Compound	Space group	Case	Theory	Remark	Calculated direct band gap [eV]	experimental value
BiSb3Se2Te4	-	two-dimensional crystal, biaxial strain ε_∥ = +1%	HSE06@PBE	-	1.307	-
epsilon-FeSi	P213	+1% biaxial strain in the (111) plane	GW (G0W0@PBE)	doubtful: the k-points may have missed a band edge, or a crossing of bands	0.207	unstrained FeSi (cubic FeSi (B20), P213): smallest direct gap = 0.07 eV (single crystal, 7 K, spectroscopic ellipsometry)
hexagonal LaBr3	P63/m	+2.4% biaxial strain in the (0001) plane	GW (G0W0@PBE)	-	5.970	unstrained LaBr3 (P63/m): band gap = 5.3 eV
cubic perovskite strontium hafnate	-	under 2 GPa pressure	DFT-PBE	-	4.072	SrHfO3 (Pnma): band gap = 6.1 eV (film, spectroscopic ellipsometry)
AlIn5As6	#156	-0.75% (0001) biaxial strain	DFT-PBE	doubtful: the gap is so narrow that the bands may be crossed or inverted	0.092	-
SnZr3O8	#121	-	GW (G0W0@PBE)	-	5.090	-
GaAlN2	P3m1	-	LAK	-	3.424	-
yttrium iodide	#162	fixed BiI3 cell	DFT (LDA)	-	2.666	-
Mg3Y2As4	P-43m	+1.5% biaxial strain in the (001) plane, other dimensions held	DFT-PBE	-	1.693	-
B1 sodium iodide	-	+1.6% (110) biaxial strain	PW91	-	3.494	unstrained NaI (Fm-3m): band gap = 5.9 eV
Mg3CdS2Se2	#35	-	HSE06@PBE	-	3.132	-
rutile titanium dioxide	#136	uniaxial strain ε = -2% along [001]	GW (G0W0@PBE)	-	3.268	unstrained TiO2 (rutile, P42/mnm): smallest direct gap = 3.2 eV
In4Ga4SSe7	Pm	-	PBEsol+D3(BJ)	-	0.395	-
ordered Ge0.75Si0.25O2	#3	-0.5% (001) biaxial strain	DFT-r2SCAN	-	3.491	-
Ga3PAs2	#8	uniaxial strain ε = +1% along [010]	DFT-PBE	-	0.496	-
AlGa5N6	Cm	-	DFT-PBEsol	-	2.225	-